DFT results

Task: estimate the PBEsol+D3 result for Na2SiO3 (space group Cmc21) (-1.2% biaxial strain in the (010) plane).
Answer: calculated minimum direct band gap 4.397 eV

Task: estimate the mBJ result for ordered Mg0.75Zn0.25O (space group Pmm2, No. 25) (+1.5% biaxial strain in (010), no Poisson relaxation).
Answer: calculated minimum direct band gap 4.731 eV

Q: What does PBEsol give for Ti2MgCaO6 (space group I-42m, No. 121)?
A: The calculated minimum direct band gap is 2.382 eV.

Task: estimate the GLLB-SC result for t-zirconium oxide.
Answer: calculated minimum direct band gap 7.303 eV
Experimentally, ZrO2 (tetragonal, P42/nmc) has a smallest direct gap of 5.87 eV (film, nanostructure, 5 nm layers in Al2O3 nanolaminate, Al2O3 absorption subtracted, optical transmission and reflection).

Task: estimate the HSE06@PBE result for a 2D form of Sb2SeTe2.
Answer: calculated minimum direct band gap 1.254 eV

Q: What does PBEsol give for Ti2Si3C5 (space group P3m1) (at 10 GPa)?
A: The calculated minimum direct band gap is 1.135 eV.

Task: estimate the PBE+D3 result for ordered In0.375Al0.625N (space group P3m1, No. 156) (+3% uniaxial strain parallel to [0001]).
Answer: calculated minimum direct band gap 0.342 eV

Q: What does HSE06 give for PdCs2Br3Cl (space group Amm2, No. 38)?
A: The calculated minimum direct band gap is 2.847 eV.

Task: estimate the LDA result for a 2D form of GeSb2Se2Te2 (+1.5% uniaxial strain along the shortest lattice vector).
Answer: calculated minimum direct band gap 0.402 eV

Q: What does PBE give for Sc2GaN3 (space group C2/m) (-3% uniaxial strain along [100])?
A: The calculated minimum direct band gap is 1.287 eV.

Task: estimate the LDA result for cuprite (dicopper oxide).
Answer: calculated minimum direct band gap 0.733 eV
As measured, it has a band gap of 2.0 eV (bulk).

Task: estimate the rev-vdW-DF2 result for ordered MoSe1.5Te0.5 (space group P3m1, No. 156).
Answer: calculated minimum direct band gap 1.051 eV
In the lab, MoSe1.5Te0.5 (alloy, P63/mmc) shows an optical gap of 1.42 eV (1 layer, photoluminescence peak).

Task: estimate the LDA result for ordered CuIn0.5Ga0.5O2 (space group P-3m1, No. 164) (applied [1-100]–[0001] shear of +2.25%).
Answer: calculated minimum direct band gap 0.996 eV

Task: estimate the PBE result for ordered Sc0.75Al0.25N (space group Cmmm, No. 65).
Answer: calculated minimum direct band gap 0.286 eV

Task: estimate the PBE+D3 result for InAlPAs (space group Pmm2) (at 0.5 GPa).
Answer: calculated minimum direct band gap 0.944 eV

Task: estimate the HSE06@PBE result for ZnO (space group P63/mmc).
Answer: calculated minimum direct band gap 2.368 eV
As measured, ZnO (P63mc) has a band gap of 3.2 eV (bulk).

Task: estimate the PBE0@PBE result for a 2D form of ZrAsBr.
Answer: calculated minimum direct band gap 3.199 eV

Task: estimate the PBEsol0 result for CuK2As (space group Cmcm, No. 63) (at p = 4.5 GPa).
Answer: calculated minimum direct band gap 2.648 eV

Q: What does HSE06@PBE give for ordered Sn0.25Si0.75O2 (space group C2, No. 5)?
A: The calculated minimum direct band gap is 5.289 eV.

Task: estimate the PBEsol result for corundum-type In2O3 (space group R-3c).
Answer: calculated minimum direct band gap 0.975 eV
As measured, In2O3 (cubic, Ia-3) has a band gap of 2.8 eV.

Task: estimate the PBE result for a 2D form of PtSSe (both in-plane lattice constants changed by +2%).
Answer: calculated minimum direct band gap 1.508 eV

Task: estimate the HSE06@PBE result for a 2D form of GaIn5Se6.
Answer: calculated minimum direct band gap 2.265 eV

Q: What does PBE give for ZrHf2SiO8 (space group P-4m2, No. 115) (at p = 1.5 GPa)?
A: The calculated minimum direct band gap is 1.756 eV.

Q: What does HSE06@PBE give for ordered ZnGe0.25Si0.75P2 (space group P-4, No. 81)?
A: The calculated minimum direct band gap is 1.964 eV.